Calculated properties

crystal & symmetry & system & functional & remark & average electron effective mass [mₑ] & observed \\
\hline
Sc3InN4 & C2/m & - & revPBE & - & 0.48 & - \\
WMoO6 & P2_1 & (001)-plane biaxial strain: -1% & DFT (PBEsol) & - & 0.45 & - \\
Al4P3As & Amm2 & - & DFT (PBEsol) & - & 0.30 & - \\
CsNaH2 & R-3m & - & DFT (PBEsol) & - & 0.49 & - \\
Al2PAs & R3m & - & DFT (LDA) & - & 0.31 & - \\
3R-MoS2 & R3m & +2.4% uniaxial strain along [11-20] & non-SCC DFTB+LJ (tight binding) & doubtful & 0.85 & MoS2 (P63/mmc): electron mass = 0.85 m_e (approximate, electron-doped surface layer, density of order 1e13 cm-2, ARPES) \\
MgZn3O4 & P3m1 & +2% uniaxial strain along [0001], other dimensions held & DFT (PBEsol) & doubtful: the differences between the cells may be largely numerical noise or rounding & 0.19 & - \\
CaCdMo2O8 & I-4 & - & DFT (PBE) & - & 1.13 & - \\
Mo2SSe3 & - & sheet & DFT (r2SCAN) & - & 0.49 & - \\
Sr2ZrGeO6 & Amm2 & - & DFT (LDA) & - & 0.35 & - \\
GeSiO4 & F-43m & at a pressure of 5 GPa & PBE+SOC & - & 0.51 & - \\
InGaAl4N6 & P3m1 & - & DFT (PBEsol) & - & 0.30 & - \\
CdSe & F-43m & on the lattice of CdS & DFT (PBEsol) & - & 0.07 & CdSe (F-43m): electron mass = 0.119 m_e (film, doped, 10.5 nm, 4.2 K, cyclotron resonance) \\
BaSrSb4O12 & P2/m & +1.5% uniaxial strain along [100] & DFT (PBEsol) & - & 0.41 & - \\
SiGe & P3m1 & shear strain of +2.25% between the [1-100] and [0001] directions & DFT (LDA) & doubtful: the gap is so narrow that the bands may be inverted & 0.23 & - \\
GeSb2Se2Te2 & - & nanosheet, in-plane uniaxial ε = +2%, ⊥ shortest lattice translation & rVV10 & doubtful: the gap is so narrow that the bands may be inverted & 0.11 & - \\
InAlO3 & R32 & - & DFT (PBE) & - & 0.25 & - \\
Sc3Si2N3O4 & I-4m2 & - & DFT (r2SCAN) & - & 0.72 & - \\
Ga2PAs & Cm & - & DFT (PBE) & - & 0.05 & - \\
HfSi4C5 & P3m1 & - & DFT (PBEsol) & - & 1.01 & - \\
Cd4SeTe3 & Cm & (100)-plane biaxial strain: +1.2% & DFT (r2SCAN) & - & 0.09 & - \\
GeSi9 & Cm & at a pressure of 6 GPa & DFT (r2SCAN) & doubtful & 0.26 & - \\
GaAlSb2 & Cm & - & DFT (r2SCAN) & - & 0.08 & - \\
Sr2TiSnO6 & P4/mmm & on the lattice of Ba2TiSnO6 & DFT (PBE) & - & 0.39 & - \\